{"compound": "HfNiGe", "space_group": "Pnma", "method": "r2SCANh", "volume [Å³ per atom]": 15.1}
{"compound": "HgZnSeS", "space_group": "R3m", "method": "DFT-HSE06", "volume [Å³ per atom]": 24.5}
{"compound": "MgIn₂SnN₄", "space_group": "I4̄", "method": "DFT-r2SCAN", "volume [Å³ per atom]": 14.7}
{"compound": "Zr₆CoBi₂", "space_group": "P6̄2m", "method": "DFT-r2SCAN", "volume [Å³ per atom]": 22.1}
{"compound": "VMnB₃", "space_group": "Cmcm", "method": "DFT-r2SCAN", "volume [Å³ per atom]": 8.0}
{"compound": "Pb₈MnGe₇F₄₈", "space_group": "P1̄", "method": "PBE0", "volume [Å³ per atom]": 16.3}
{"compound": "PdPtSi₂", "space_group": "P2₁/m", "method": "DFT-r2SCAN", "volume [Å³ per atom]": 14.9}
{"compound": "calcium thioaluminate (CaAl₂S₄)", "space_group": "Fddd", "method": "DFT-HSE06", "volume [Å³ per atom]": 21.9}
{"compound": "Cs₁₂Pb₁₁AlBr₂₄Cl₁₂", "space_group": "Cm", "method": "HSEsol", "volume [Å³ per atom]": 36.0}
{"compound": "GaAl₃As₄", "space_group": "P4̄3m", "method": "DFT-r2SCAN", "volume [Å³ per atom]": 22.8}
{"compound": "PuIn₃", "space_group": "Pm3̄m", "method": "DFT-r2SCAN", "volume [Å³ per atom]": 25.1}
{"compound": "Rb₂SiSeS₂", "space_group": "C2/m", "method": "r2SCAN+rVV10", "volume [Å³ per atom]": 30.5}
{"compound": "CoIn₂", "space_group": "Fddd", "experimental value": "volume 18.46 Å³/atom (diffraction)", "method": "DFT-PBEsol", "volume [Å³ per atom]": 17.7}
{"compound": "ilmenite-type ZnGeO3", "space_group": "R-3", "method": "r2SCANh", "volume [Å³ per atom]": 9.8}
{"compound": "Ti6Ga2C", "space_group": "P-3m1", "method": "DFT-r2SCAN", "volume [Å³ per atom]": 15.1}
{"compound": "Nd₃FeGaSe₇", "space_group": "P6₃", "experimental value": "volume 24.27 Å³/atom (293 K, diffraction)", "method": "DFT-r2SCAN", "volume [Å³ per atom]": 25.0}
{"compound": "In₂SnSe", "space_group": "I4̄2d", "method": "r2SCAN+rVV10", "volume [Å³ per atom]": 32.6}
{"compound": "antiperovskite Sr₃PbO", "experimental value": "volume 27.32 Å³/atom (diffraction)", "method": "DFT-r2SCAN", "volume [Å³ per atom]": 27.6}
{"compound": "Ba₂GaN", "space_group": "Cmcm", "method": "DFT-r2SCAN", "volume [Å³ per atom]": 28.4}
{"compound": "Mg₇Cd₈BeTe₈Se₈", "space_group": "P1", "method": "HSEsol", "volume [Å³ per atom]": 29.2}
{"compound": "La₁₀Bi₈O₂₇", "space_group": "P1", "method": "DFT-HSE06", "volume [Å³ per atom]": 18.2}
{"compound": "FePd₂", "space_group": "P3̄m1", "method": "DFT-r2SCAN", "volume [Å³ per atom]": 14.2}
{"compound": "wurtzite-stannite Cu₂CdSiS₄", "experimental value": "volume 19.24 Å³/atom (diffraction)", "method": "DFT-r2SCAN", "volume [Å³ per atom]": 19.1}
{"compound": "CdGaSbTe", "space_group": "I212121", "method": "r2SCAN+rVV10", "volume [Å³ per atom]": 31.5}
{"compound": "Ti₃N₂", "space_group": "Immm", "method": "r2SCAN+rVV10", "volume [Å³ per atom]": 11.3}
{"compound": "Na₂ZrGeO₅", "space_group": "P2₁/c", "experimental value": "volume 13.09 Å³/atom (diffraction)", "method": "DFT-r2SCAN", "volume [Å³ per atom]": 13.2}
{"compound": "LiYbSb", "space_group": "Pnma", "method": "r2SCAN+rVV10", "volume [Å³ per atom]": 23.2}
{"compound": "K₃Ni₂O₄", "space_group": "Cmcm", "experimental value": "volume 16.02 Å³/atom (diffraction)", "method": "r2SCAN+U", "volume [Å³ per atom]": 15.9}
{"compound": "Co₄RuGa", "space_group": "C2/m", "method": "DFT-r2SCAN", "volume [Å³ per atom]": 12.1}
{"compound": "Ba3P6O6N8", "space_group": "P-3", "experimental value": "volume 13.03 Å³/atom (297 K, diffraction)", "method": "DFT-r2SCAN", "volume [Å³ per atom]": 13.1}
{"compound": "hafnium pyrophosphate (HfP₂O₇)", "space_group": "P2₁/c", "method": "DFT-r2SCAN", "volume [Å³ per atom]": 14.8}
{"compound": "Ag₂InGaO₄", "space_group": "P3̄m1", "method": "r2SCAN+rVV10", "volume [Å³ per atom]": 13.2}